Simulation summary

[r²SCAN+U] spinel CrFeZnO4 (Imma, #74): theoretical density = 5.34 g/cm3, signed distance to the hull of all other phases (positive above) = 0 meV/atom
[r²SCAN] TiZn2ON2 (Cmc21, #36): shear modulus = 51 GPa, modulus of elasticity in tension = 135 GPa
[r²SCAN+rVV10] sphalerite-type CdTe: volume = 34.8 Å³ per atom; vs observed: volume 34.01 Å³/atom (diffraction)
[r²SCAN+U] double perovskite NbFeSr2O6 (I4/m, #87): enthalpy of formation = -2.95 eV/atom